Calculated properties

NbW2Mo2 (I4mm)
functional: PBE
a-axis length: 3.189 Å
cell length c: 16.03 Å

ZrHf (P-6m2, #187)
functional: PBEsol
a-axis length: 3.169 Å
cell length c: 5.069 Å
D_calc: 10.16 g/cc
mean nearest-neighbour (NN) spacing: 3.126 Å
minimum atomic pair distance r_min: 3.126 Å

Ag3LiI4 (P-43m, #215)
functional: PBEsol
a-axis length: 6.420 Å

MoHfO5 (Pm, #6)
functional: PBE
a-axis length: 3.965 Å
lattice constant b: 3.796 Å
cell length c: 6.562 Å
D_calc: 6.038 g/cc
mean nearest-neighbour (NN) spacing: 1.889 Å
average distance between Mo and its 6 nearest neighbours: 1.939 Å

Cd8S7Se (Cmmm, #65)
functional: r2SCAN
a-axis length: 7.769 Å
lattice constant b: 21.95 Å
cell length c: 3.883 Å

Sn2SSe3 (P2/m, #10), P_S, 1 in 4
functional: r2SCAN+D3(BJ)
a-axis length: 6.611 Å
lattice constant b: 3.814 Å
cell length c: 12.07 Å
avg. dopant–NN distance (3 neighbors): 2.590 Å
relative change in mean atomic volume: -0.636 %

Ti2SiGe (C2/m, #12)
functional: r2SCAN
a-axis length: 5.746 Å
lattice constant b: 7.532 Å
cell length c: 2.871 Å
lattice angle β of the conventional cell: 101.1 degrees

TaZrPb2O6 (P4/mmm, #123), N_O (next to 2 Ta), 16.7% N
functional: r2SCAN
a-axis length: 5.777 Å
cell length c: 4.155 Å
avg. dopant–NN distance (2 neighbors): 2.078 Å
relative change in mean atomic volume: -0.360 %

Ge5SiP6 (Cm)
functional: PBE+D3(BJ)
a-axis length: 14.47 Å
lattice constant b: 3.657 Å
cell length c: 8.980 Å
D_calc: 4.071 g/cc
mean nearest-neighbour (NN) spacing: 2.344 Å
lattice angle β of the conventional cell: 97.88 degrees

Al9NbTa2 (C2/m, #12)
functional: LDA
a-axis length: 13.69 Å
lattice constant b: 5.376 Å
cell length c: 5.020 Å

ZnRhY2 (P4/mmm, #123)
functional: PBE
a-axis length: 3.507 Å
cell length c: 6.994 Å

Bi2NdO4Br (P4/mmm, #123), Ge_Bi, 1 in 8
functional: PBEsol
a-axis length: 3.882 Å
cell length c: 9.080 Å
avg. dopant–NN distance (4 neighbors): 2.128 Å
relative change in mean atomic volume: -1.939 %

Cu4NiCo (R-3m, #166)
functional: PBEsol
a-axis length: 3.822 Å
cell length c: 18.72 Å

Mg2PBr (R3m), Ge substituting for P, 1 in 7
functional: PBE
a-axis length: 4.302 Å
cell length c: 21.59 Å
avg. dopant–NN distance (4 neighbors): 2.612 Å
relative change in mean atomic volume: 1.646 %

AlInP2 (P3m1, #156), S_P (next to 1 Al and 3 In), 1 in 18
functional: PBEsol
a-axis length: 3.994 Å
cell length c: 6.613 Å
avg. dopant–NN distance (4 neighbors): 2.531 Å
relative change in mean atomic volume: 0.184 %

A15 GaNb3
functional: PBEsol
a-axis length: 5.116 Å
experimental value: a = 5.163 Å

NiPt3Si4 (Cm, #8)
functional: r2SCAN
a-axis length: 10.98 Å
lattice constant b: 7.076 Å
cell length c: 5.890 Å
D_calc: 10.98 g/cc
mean nearest-neighbour (NN) spacing: 2.360 Å
lattice angle β of the conventional cell: 90.08 degrees

WC-type TaN, Zr_Ta, 1 in 18
functional: r2SCAN
a-axis length: 2.950 Å
cell length c: 2.893 Å
avg. dopant–NN distance (6 neighbors): 2.278 Å
relative change in mean atomic volume: 0.764 %

CuAu-ordered GaAlN2 (P-4m2, #115), C_N, 1 in 16
functional: LDA
a-axis length: 3.127 Å
cell length c: 4.412 Å
avg. dopant–NN distance (4 neighbors): 1.939 Å
relative change in mean atomic volume: 0.933 %

Sb2SeTe2, P_Se in a sheet, 1 in 7
functional: PBE
a-axis length: 4.211 Å
out-of-plane distance between the outermost atoms: 7.339 Å
avg. dopant–NN distance (3 neighbors): 2.651 Å
relative change in area per atom: -1.068 %

demicheleite-(I) (BiSI), Te_I, 1 in 8
functional: r2SCAN+D3(BJ)
a-axis length: 8.600 Å
lattice constant b: 4.186 Å
cell length c: 10.30 Å
avg. dopant–NN distance (2 neighbors): 3.118 Å
relative change in mean atomic volume: -0.703 %

NiCo (P-6m2, #187), Au_Co, 1 in 18
functional: PBEsol
a-axis length: 2.466 Å
cell length c: 4.016 Å
avg. dopant–NN distance (12 neighbors): 2.532 Å
relative change in mean atomic volume: 1.923 %

Al3Ga2InP6 (Cm, #8), Sn_Ga, 1 in 6
functional: PBEsol
a-axis length: 6.783 Å
lattice constant b: 11.76 Å
cell length c: 6.793 Å
avg. dopant–NN distance (4 neighbors): 2.517 Å
relative change in mean atomic volume: 1.217 %

Ta4C3 (R3m, #160)
functional: PBE
a-axis length: 3.131 Å
cell length c: 30.76 Å

IrAgCo (Imm2, #44)
functional: PBEsol
a-axis length: 2.692 Å
lattice constant b: 3.531 Å
cell length c: 8.844 Å
D_calc: 14.18 g/cc
mean nearest-neighbour (NN) spacing: 2.552 Å
minimum atomic pair distance r_min: 2.483 Å

InSb (I-4m2, #119), Pb_In, under +1.5% of biaxial strain in the (001) plane, 12.5% Pb
functional: PBEsol
a-axis length: 4.662 Å
cell length c: 6.559 Å
avg. dopant–NN distance (4 neighbors): 2.950 Å
relative change in mean atomic volume: 1.837 %

Ti4Si3Ge (Fmmm, #69), Sb_Ge, 1 in 4
functional: PBE
a-axis length: 7.298 Å
lattice constant b: 7.593 Å
cell length c: 8.869 Å
avg. dopant–NN distance (12 neighbors): 2.883 Å
relative change in mean atomic volume: 2.548 %

W4Se5Te3 (P3m1, #156), Ga_W (site 2 of 4), 1 in 12
functional: PBE+D3(BJ)
a-axis length: 3.375 Å
cell length c: 26.34 Å
avg. dopant–NN distance (6 neighbors): 2.740 Å
relative change in mean atomic volume: 0.992 %

Ni2Ge3 (P-3m1)
functional: PBE
a-axis length: 4.017 Å
cell length c: 5.395 Å
D_calc: 7.384 g/cc
mean nearest-neighbour (NN) spacing: 2.505 Å
minimum atomic pair distance r_min: 2.505 Å

Al4P3N (P-43m, #215)
functional: PBE
a-axis length: 5.215 Å

WTaGe2Si2 (Amm2, #38), Ga_Ge (next to 5 Si, 2 Ta and 3 W), 1 in 12
functional: PBEsol
a-axis length: 4.645 Å
lattice constant b: 4.645 Å
cell length c: 8.162 Å
avg. dopant–NN distance (10 neighbors): 2.703 Å
relative change in mean atomic volume: 0.103 %

gamma-AlTi, W_Ti, 1 in 16
functional: PBEsol
a-axis length: 2.786 Å
cell length c: 4.040 Å
avg. dopant–NN distance (12 neighbors): 2.790 Å
relative change in mean atomic volume: -0.512 %